* 1T-hafnium diselenide in P-3m1, No. 164, ultrathin sheet, 1-layer-thick film: PBE+rVV10L electron affinity 5.0 eV
* BiSb3Se6, ultrathin sheet: PBE ionization potential 5.5 eV
* HfSSe, neutral V_Hf in a sheet, supercell size: 36 atoms: HSE06 computed widest gap near the Fermi level 1.181 eV, computed gap between filled and empty levels 0.195 eV
* hafnium tin carbide (HfSnC2) in Cm, No. 8: PBEsol (remark: doubtful) mean electron effective mass 0.57 electron masses
* GePb2 in I-4m2, No. 119: PBE lattice constant a 4.651 Å, lattice constant c 20.45 Å, density 7.315 g/cm³, mean distance to the nearest neighbour 2.848 Å, shortest distance between two atoms 2.810 Å
* 1T-hafnium disulphide, ultrathin sheet, 1-layer-thick film: PBE+rVV10L (remark: doubtful: it includes the strain energy of another functional's geometry) formation energy -1.6 eV per atom
* HfZrSi2O8 in I-4m2, No. 119, Al_Si (site 1 of 2), 1 of 6 replaced: PBEsol lattice constant a 6.597 Å, lattice constant c 6.027 Å, mean distance from the doped site to its 4 nearest neighbours 1.732 Å, change in volume per atom 1.147 %
* ordered Hf0.25Ti0.75N in Cmmm, No. 65, Zr_Ti (site 2 of 2), +1% biaxial strain in the (001) plane (cubic {110}), 8.33% Zr substitution: PBEsol density of states within about 0.4 eV of the Fermi level 0.402 states/eV per atom
* Zn6Te5Se in P31m, No. 157, In_Zn (site 3 of 3), x_In = 16.7%: r2SCAN computed widest gap near the Fermi level 1.051 eV, computed gap between filled and empty levels 0.000 eV
* V5B2Si in I4/mcm, Cl substituting for B, 25% Cl: PBEsol density of states within about 0.4 eV of the Fermi level 0.516 states/eV per atom
* wurtzite gallium(III) nitride in P63mc, No. 186, at a (0001) biaxial strain of +0.75%: r2SCAN computed widest gap near the Fermi level 2.118 eV, computed gap between filled and empty levels 2.118 eV [experimental value: unstrained GaN (hexagonal, P63mc): band gap = 3.4 eV]
* hafnium cobalt ruthenium boride (Hf3Co2RuB3) in Amm2, No. 38: SevenNet-0 (machine-learned potential) shear modulus (Hill average) 66.09 GPa, Young's modulus (Hill average) 179.5 GPa, highest zone-centre vibration of the computed cell 496.9 cm⁻¹, energy of mixing from HfRuB and HfCoB in the P-62m structure 14.53 meV/atom
* intermetallic PdCu5 (100) surface in C2/m, No. 12, 12.7 Å thick: PBEsol density of states within about 0.2 eV of the Fermi level 0.370 states/eV per atom
* intermetallic PtAgCuZn in Pmm2, No. 25: optB88-vdW density of states within about 0.2 eV of the Fermi level 0.294 states/eV per atom, mean Fermi velocity 8.691 10⁵ m/s
* CoAl (cobalt aluminide) in P-6m2, No. 187, (11-20) slab, 8.1 Å thick: LDA net magnetic moment 0.3 μB per atom
* Cd3S2Se in P3m1, No. 156, neutral Ne_i, relative to the pure elements, supercell of 54 atoms: PBEsol formation energy 0.9 eV
* Al2PN, ultrathin sheet: PBEsol ionization potential 4.6 eV
* In2Ga2PSb3 in C2, No. 5: PET-MAD-S 1.6+D3(BJ) (machine-learned potential) volume 29 Å³ per atom
* CuSe (copper monoselenide) in P63/mmc, No. 194, (10-10) slab, 13.4 Å thick: LDA work function 5.7 eV
* β-iron monoboride in Pnma, No. 62: LDA density of states within about 0.2 eV of the Fermi level 0.830 states/eV per atom, spin polarisation near the Fermi level -65.68 %, largest spin moment on one atom 1.309 μB [experimental value: ordered moment = 1.1 μB (for Fe, 4 K, magnetisation)]
* TaAsP, slab cut parallel to the (100) plane, roughly 12 angstroms thick, using the ordered phase's crystallographic axes, outermost arsenic atoms replaced by bismuth: PBE+rVV10L work function 4.5 eV
* Mo3Si5C8 in P3m1, No. 156: LDA density of states within about 0.4 eV of the Fermi level 0.397 states/eV per atom
* Si2GeC in P-4m2, No. 115: GFN1-xTB (tight binding) (remark: doubtful: the cell and its end members may not have kept one structure) energy of mixing from SiGe and SiC in the F-43m structure 196.3 meV/atom
* ordered Cd0.5Hg0.5Se in P3m1, No. 156, Au_Cd, 1 of 9 replaced: PBEsol lattice constant a 4.311 Å, lattice constant c 7.073 Å, mean distance from the doped site to its 4 nearest neighbours 2.558 Å, change in volume per atom -0.762 %
* GaAl4As5 in Imm2, (100) surface, 4.0 Å film: HSE06@PBE computed smallest direct gap 2.535 eV
* InSb, (010) film, about 9 Å thick, with Bi for the outermost Sb: PBE computed band gap 0.0 eV
* NiSi (nickel monosilicide) in Pmmn, No. 59, (010) slab, 6.5 Å thick: vdW-DF2 surface energy 1.1 J/m²
* Ga4AlAs4Sb (100) surface in Imm2, No. 44, 6.2 Å thick: PBE (remark: doubtful: the gap is so narrow that the bands may be crossed or inverted) computed smallest direct gap 0.518 eV
* cesium scandium gold telluride (CsSc3Au2Te6) in C2/m, No. 12, (110) slab, 4.0 Å thick: LDA mean distance to the nearest neighbour 2.783 Å, distance between the film's outermost nuclei 3.732 Å, shortest distance between two atoms 2.614 Å
* intermetallic CaZrIn3Sn3 in P4mm, No. 99, neutral Sn_i, supercell size: 32 atoms: r2SCAN density of states within about 0.4 eV of the Fermi level 0.478 states/eV per atom
* CuPt-type In0.5Ga0.5P: SevenNet-l3i5 (machine-learned potential) shear modulus (Hill average) 35.17 GPa, Young's modulus (Hill average) 87.87 GPa, elastic constant C11 105.6 GPa, elastic constant C12 32.86 GPa, elastic constant C13 31.83 GPa, elastic constant C33 122.4 GPa
* magnesium zinc oxide (MgZn5O6) in P3m1, No. 156, neutral V_Zn (site 2 of 5), relative to the pure elements, supercell of 36 atoms: MACE-MPA-0 (machine-learned potential) formation energy 4.4 eV